* Mn2PdAuSb2 [P-4m2]: mBEEF average DOS within approximately ±0.2 eV of the Fermi level 0.198 states/eV per atom, spin polarization P close to the Fermi level 60.43 %, maximum site-projected spin moment 4.290 μB
* CoIn2 [Fddd], ε_[001] = -1.5%, uniaxial: HSE volume per atom 17.8 A^3/atom [lab value: unstrained CoIn2 (Fddd): volume = 18.46 Å³/atom (diffraction)]
* Sr4Ni3PdIn4 [Pm], +2% biaxial strain in the (010) plane, other dimensions held: GGA-PBEsol average DOS within approximately ±0.4 eV of the Fermi level 0.631 states/eV per atom, mean in-plane stress (negative in compression) 2.243 GPa
* Nb2SnTe6 [C2/m]: r2SCAN+D3(BJ) average distance from the Sn site to its 6 nearest neighbors 2.930 Å
* InGaWO6 [P-31c]: SCAN (remark: doubtful: it includes the strain energy of another functional's geometry) formation enthalpy -2.07 eV per atom
* Mo2Re2S3Te5 [P3m1], external pressure of 1.5 GPa: r2SCAN+rVV10 volume per atom 21.8 A^3/atom
* V3Fe2 [P4/mmm]: PET-OMat-S (machine-learned potential) Voigt–Reuss–Hill shear modulus 63.86 GPa, VRH Young's modulus 172.7 GPa, stiffness matrix element C11 265.4 GPa, stiffness matrix element C12 171.1 GPa, stiffness matrix element C13 149.0 GPa, stiffness matrix element C33 281.6 GPa
* AuSbTe [C2/c]: r2SCAN+SOC calculated direct band gap 0.632 eV
* yttrium orthovanadate (YVO4) [I4_1/amd], ε_biax = +2% in the (100) plane, all other strains zero: PET-OMat-S (machine-learned potential) strain-induced change in total energy 10.63 meV per atom, mean in-plane stress (negative in compression) 5.871 GPa
* RbZn2I5 [C2]: r2SCAN+D3(BJ) (remark: doubtful: it includes the strain energy of another functional's geometry) formation enthalpy -1.16 eV per atom
* Ni3Ga2Se2 [R-3m]: vdW-DF-cx average DOS within approximately ±0.2 eV of the Fermi level 0.550 states/eV per atom
* Mn5C3 [I4/mcm]: r²SCAN (remark: doubtful: a missing or small moment may come from starting with too little spin, or none) D_calc 7.974 g/cm³, nearest-neighbor distance averaged over all atoms 1.933 Å, cell parameter a 4.877 Å, lattice constant c 10.88 Å, mean radius of the first coordination shell around the carbon site 2.098 Å